Calculated properties

Compound	Space group	Case	Theory	Remark	Result	lab value
magnesium carbodiimide	R-3m	-	mBJ	-	electron effective mass 0.99 m_e	-
Zr5Ti2N7	I4/mmm	Nb substituting for Ti, 25% Nb	GAM	-	density of states within about 0.4 eV of the Fermi level 0.414 states/eV per atom	-
(110)-oriented Ga₂SnTe surface	I-42d	10.9 Å film	HISS+SOC	-	ionization potential 4.9 eV	-
Mg₅Rh₆Bi	Cmmm	-	DFT (r2SCAN)	-	volume 15 Å³/atom	-
NaLiTiF6	P312	-	SevenNet-0 (machine-learned potential)	-	bulk modulus 49 GPa	-
MgPd8	I4/mmm	(110) surface, 11.7 Å film	r2SCAN+SOC	-	density of states within about 0.2 eV of the Fermi level 1.200 states/eV per atom	-
(010)-oriented InAl₂AsSb₂ surface	Imm2	6.5 Å film	hybrid DFT (HSE06)	-	electron affinity 4.8 eV	-
Fe3Pt4Ni2	C2/m	(100) surface, 11.8 Å film	r2SCAN+rVV10	-	density of states within about 0.2 eV of the Fermi level 0.688 states/eV per atom; spin polarisation near the Fermi level -54.69 %	-
SnGeSeTe	Cc	point defect Bi_{Sn}, 1 in 8	DFT-PBEsol	-	theoretical gap between filled and empty levels 0.000 eV	-
Mg₄Mn₃CdS₄Te₄	Cm	-	hybrid DFT (HSE06)	-	largest spin moment on one atom 4.524 μB; energy of mixing from MgCdSTe and MgMnSTe in the Pmc21 structure -0.603 meV/atom	-
(010)-oriented TlHfS₂F surface	P2₁/m	7.3 Å film	HLE16	-	electron affinity 4.6 eV	-
Sn2SiGeS4Se4	P1	-	MACE-MPA-0+D3(BJ) (machine-learned potential)	-	bulk modulus 39 GPa	-
Ti3Nb2Ru6Al	Pmm2	Ta substituting for Ti (next to 8 Ru), 1 in 6	r2SCAN+rVV10	doubtful: the average over energy may be far from the value at the Fermi level itself, and can even change the other way	density of states within about 0.4 eV of the Fermi level 0.601 states/eV per atom	-
Ba2GaBi5	I4mm	Al substituting for Ga, 1 in 4	DFT-PBEsol	doubtful	substitution energy 0.4 eV	-
(101)-oriented Nb₅Mo₄Fe surface	P4/mmm	9.3 Å film	DFT (r2SCAN)	doubtful	work function 3.5 eV	-
Pt3Ni2Al	Cmmm	-	DFT (r2SCAN)	doubtful	volume 13 Å³/atom	-
(10-10)-oriented ScZr₈ surface	P6/mmm	7.4 Å film	hybrid DFT (HSE06)	doubtful: it includes the strain energy of another functional's geometry	surface energy 2.1 J/m2	-
BaSr3S4	P4/mmm	(110) surface, 6.1 Å film	hybrid DFT (HSE06)	-	electron affinity 1.4 eV	-
nickel monoaluminide	P2₁3	-	DFT (r2SCAN)	-	volume 12 Å³/atom	NiAl (Pm-3m): volume 11.96 Å³/atom (diffraction)
Fr₂LiYAt₆	I4/mmm	point defect Te_{At}, 1 in 18	DFT (r2SCAN)	-	substitution energy 2.0 eV	-
Ti8SnGeN4O2	Imm2	-	hybrid DFT (HSE06)	-	density of states within about 0.4 eV of the Fermi level 0.385 states/eV per atom; energy of mixing from Ti4SnN2O and Ti4GeN2O in the P-6m2 structure 4.063 meV/atom	-
Mg₂LaSi₂	P4/mmm	point defect Pb_{Si}, 1 in 16	hybrid DFT (HSE06)	-	substitution energy 0.8 eV	-
Zn8S5Se2Te	P3m1	neutral Te-on-Zn antisite (site 5 of 8), 48-atom cell, from the pure elements	DFT (r2SCAN)	-	formation energy 4.0 eV	-
TaWMo2Se8	Imm2	In substituting for Mo, 1 in 4	DFT (LDA)	-	density of states within about 0.4 eV of the Fermi level 0.565 states/eV per atom	-